DFT results

Q: What does HISS give for ilmenite-type SnTiO<sub>3</sub> (#148)?
A: The calculated energy gap is 2.2 eV.
In experiments on it, the band gap is 1.82 eV (powder, diffuse reflectance).

Q: What does r²SCAN give for palladium gallium oxide (PdGaO<sub>2</sub>) (#166)?
A: The E<sub>f</sub> is -1.4 eV per atom.

Q: What does r²SCAN give for RbFeO<sub>6</sub>I (11-20) (#149) (5.0 Å film)?
A: The net magnetic moment μ is 0.4 Bohr magnetons per atom.

Task: estimate the rVV10 result for an isolated sheet of GeI<sub>2</sub> (#186) (1 layer).
Answer: cleaving energy 0.3 J m-2

Task: estimate the GGA-PBEsol result for hafnium tantalum tungsten carbide (Hf<sub>2</sub>Ta<sub>2</sub>WC<sub>5</sub>) (#166).
Answer: density of states within about 0.4 eV of the Fermi energy 0.295 states/eV per atom

Task: estimate the HSE result for the (101) surface plane of YMn2Ga4 (I4/mmm) (12.1 Å thick film).
Answer: work function Φ 4.4 eV

Task: estimate the r²SCAN result for Cd substituting for Zn (site 1 of 3) in Hg2Zn5Te7 (I-4m2) (1 in 10).
Answer: a-axis lattice constant 4.425 Å, lattice constant c 44.17 Å, mean distance between the dopant and its 4 nearest neighbours 2.814 Å and ΔV<sub>atom</sub>/V<sub>atom</sub> 1.522 %

Task: estimate the r²SCAN result for ordered La<sub>3</sub>In<sub>0.75</sub>Al<sub>0.25</sub> (#123).
Answer: a-axis lattice constant 5.046 Å and lattice constant c 20.26 Å

Task: estimate the GGA-PBEsol result for Mg substituting for Zn in CdHgZn2Te4 (Pmm2) (1 in 8).
Answer: substitution energy E<sub>sub</sub> -0.8 eV

Q: What does HSE give for indium-site aluminum in Ba-Ag-In compound BaAg<sub>3</sub>In<sub>4</sub> (#123) (12.5% Al)?
A: The density of states within about 0.4 eV of the Fermi energy is 0.412 states/eV per atom.

Q: What does r²SCAN give for the neutral bismuth vacancy in Ti-In-Bi compound Ti<sub>6</sub>InBi (#200) (32-atom cell)?
A: The density of states within about 0.4 eV of the Fermi energy is 1.482 states/eV per atom.

Task: estimate the GGA-PBEsol result for ordered Ag<sub>2</sub>Te<sub>0.5</sub>Se<sub>2.5</sub> (1 1 0) (#87) (12.3 Å film).
Answer: density of states within about 0.2 eV of the Fermi energy 0.479 states/eV per atom

Task: estimate the HSE result for ordered Cd<sub>0.5</sub>Hg<sub>0.5</sub>Se<sub>0.5</sub>Te<sub>0.5</sub> (0 1 0) (#26) (7.7 Å film).
Answer: surface energy per unit area 0.2 J m-2

Task: estimate the PET-OMat-S (machine-learned potential) result for neutral antisite yttrium on the gallium sublattice in Mg-Y-Ga compound MgY<sub>2</sub>Ga<sub>2</sub> (#127) (30-atom cell, from the pure elements).
Answer: formation enthalpy 2.4 eV

Q: What does WC give for the (11-20) surface of RbAlPH (P63mc) (9.9 Å film)?
A: The E<sub>vac</sub> − E<sub>CBM</sub> is 1.5 eV.

Q: What does HISS give for a (11-20) slab of strontium platinum oxide (SrPtO<sub>3</sub>) (#148) (11.1 Å film)?
A: The IP is 6.2 eV.